Calculated properties

GW (G0W0@r2SCAN) run on Ba4SbAsO [I4mm] finished: computed band gap = 1.54 eV
HSE run on SnAuGd [No. 186] finished: computed band gap = 0.00 eV
HSE run on Ba2PbAs2O6 [R-3m] finished: computed band gap = 3.72 eV
HSE run on Sn2Ni2TiHf [No. 6] finished: computed band gap = 0.53 eV
r²SCAN run on PdCo2Se4 [No. 227] finished: computed band gap = 0.00 eV
r²SCAN run on TlBa2PaO6 [C2/m] finished: computed band gap = 2.94 eV
HSE run on Fe2BaCl8 [No. 15] finished: computed band gap = 3.67 eV
HSE run on Y6Se5S [No. 12] finished: computed band gap = 0.00 eV
HSE run on SnK2S4 [No. 12] finished: computed band gap = 2.75 eV
HSE run on lishizhenite (ZnFe2(SO4)4·14H2O) finished: computed band gap = 3.76 eV
HSE run on InAgLiF6 [No. 102] finished: computed band gap = 2.64 eV
HSE run on Mn15O28 [P-1] finished: computed band gap = 2.01 eV
r2SCAN+rVV10 run on AlCsP2Se4S3 [No. 5] finished: computed band gap = 2.34 eV
HSE run on Sn2Cs3Br9 [No. 164] finished: computed band gap = 0.00 eV
HSE run on Bi3AsS3 [No. 11] finished: computed band gap = 0.69 eV
HSE run on HgAgRb2F6 [No. 225] finished: computed band gap = 0.68 eV
HSE run on Fr2BrCl [No. 166] finished: computed band gap = 5.20 eV
HSE run on PdSeO3 [Pnma] finished: computed band gap = 2.83 eV; vs experiment: PdSeO3 (P21/m): optical gap = 2.71 eV (nanostructure, 2 layers, UV-vis absorption)
HSE run on ZnMnInS4 [Imma] finished: computed band gap = 0.00 eV
HSE run on TaSrNaS4 [No. 11] finished: computed band gap = 3.17 eV
GW (G0W0@r2SCAN) run on pyrochlore bismuth stannate finished: computed band gap = 4.05 eV; vs experiment: Bi2Sn2O7 (phase not stated): optical gap = 2.79 eV (powder, direct-transition Tauc plot, UV-vis diffuse reflectance)
r²SCAN run on thulium phosphide [No. 225] (remark: 4f levels left out) finished: computed band gap = 0.00 eV
HSE run on MnBe2BaF8 [No. 12] finished: computed band gap = 5.84 eV
HSE run on In2PbCaO6 [No. 146] finished: computed band gap = 2.40 eV